First-principles data

| Compound | Space group | experiment | Functional | Formation energy per atom [eV/atom] |
|---|---|---|---|---|
| LaSi | Cmcm | LaSi (Pnma): formation enthalpy = -130 kJ/mol (298 K) | PBE | -0.8 |
| Ni$_{3}$Sn$_{4}$ | C2/m | formation enthalpy = -168 kJ/mol (solution calorimetry in liquid tin) | LDA | -0.3 |
| schiavinatoite (BNbO$_{4}$) | - | - | SevenNet-0 (machine-learned potential) | -2.5 |
| AgGaO$_{2}$ | P3m1 | - | WC | -1.0 |